Computed values

Calculations on CsTaW₂N₆ in I4₁/amd (temperature: 300) with Boltzmann equation in PET-MAD, on a structure that the potential relaxed and DFT didn't yield an average fractional linewidth Γ/ω at T = 300 K from the phonon BTE with an ML potential of 36.75 %. Calculations on VRuB2 in Pmc21 with DFT-r2SCAN yield a modulus of rigidity (G) of 142 GPa and an E of 364 GPa. With DFT-r2SCAN, we obtain for B₂CN in Amm2 a calculated density of 1.91 g/cm³, a ΔE vs. competing phases of 407 meV/atom, an atomisation energy per atom of 6.52 eV atom⁻¹ and a D(EF) of 0.27 per eV per atom. With r²SCAN, for the best-conducting or the mean polarisation, we obtain for rutile tantalum dioxide in P4₂/mnm an energy ħω_pl of the lowest plasma resonance (highest-conductivity or mean polarisation) of 3.44 eV. Calculations on the (100) surface of Ti₈NbGa₂SbH₃ in P4/mmm with DFT-PBEsol yield a γ_surf of 1.83 J/m2. With r²SCAN+rVV10, we obtain for the (102) surface of PSe in P2₁/c a γ_surf of 0.15 J/m2. Calculations on CaNd₂Te₈Se₂ in P4̄m2 with vdW-DF3-opt2 yield a calculated density of 6.36 g/cm³, a ΔE vs. competing phases of 67 meV/atom and a D(EF) of 0.26 per eV per atom. With HSE06, with r²SCAN's spin-orbit correction, we obtain for BaInP2N5 in P212121 (wavelength: 248, thickness: 2000, diameter: 50, bias: 3, gap: HSE06, bands: semilocal) a calculated bandgap of the photodiode absorber of 3.77 eV. Calculations on Mg2FeNb2O8 in C2/c with r²SCAN+U yield an E_form of -2.83 eV atom⁻¹. Calculations on BiS in Fm-3m with DFT-PBEsol yield an E_form of -0.13 eV atom⁻¹. Calculations on KNb2O4F2 in P3221 with DFT-r2SCAN yield a spin polarization P of the electric current (P < 0 for minority spin) of 0.00 %, a minimum plasma frequency over all directions of 3.12 eV, a largest plasma energy ħω_p along any direction of 3.19 eV, a ρλ product of 22.7 10⁻¹⁶ Ω m², a product of bulk resistivity and mean free path along the most favourable axis of 22.1 10⁻¹⁶ Ω m² and a (ρλ)_max (worst axis) of 24.0 10⁻¹⁶ Ω m². With Boltzmann equation in PET-OMat, on a structure that the potential relaxed and DFT didn't, we obtain for HgNiO₂ in R3̄m (temperature: 300, grain: 50) a relative coherence contribution to the lattice thermal conductivity at 300 K (BTE, machine-learned potential) of 0.65 %, a τ_4ph⁻¹/τ_tot⁻¹ for heat-carrying phonons at T = 300 K (machine-learned potential, Boltzmann equation) of 7.1 %, a phonon mean free path at 50% cumulative lattice thermal conductivity at 300 K (BTE, machine-learning potential) of 68.5 nm, an a-axis lattice thermal conductivity at 300 K (BTE, machine-learned potential) of 14.04 W/mK, a BTE-calculated LTC along the b axis at 300 K using a machine-learning force field (MLFF) of 14.04 W/mK and a phonon thermal conductivity along the c axis at 300 K from the BTE with an ML potential of 28.51 W/mK. Calculations on Cu₂CdTiS₄ in Pc with HISS yield a band gap calculated with HISS of 2.42 eV and a calculated HISS minimum direct gap minus fundamental gap of 0.13 eV. With DFT-r2SCAN, we obtain for the (110) surface of Cs₄SnO₄ in C2/c a γ_surf of 0.29 J/m2. Calculations on Sc₃SiTe₂ in C2/m with DFT-r2SCAN yield a net magnetization of 0.00 μB per atom. With DFT-r2SCAN, we obtain for zinc antimonate (ZnSb₂O₆) in P4₂/mnm a calculated E_gap of 1.65 eV. As measured, it has a band gap of 3.38 eV (tri-rutile, single crystal, optical absorption).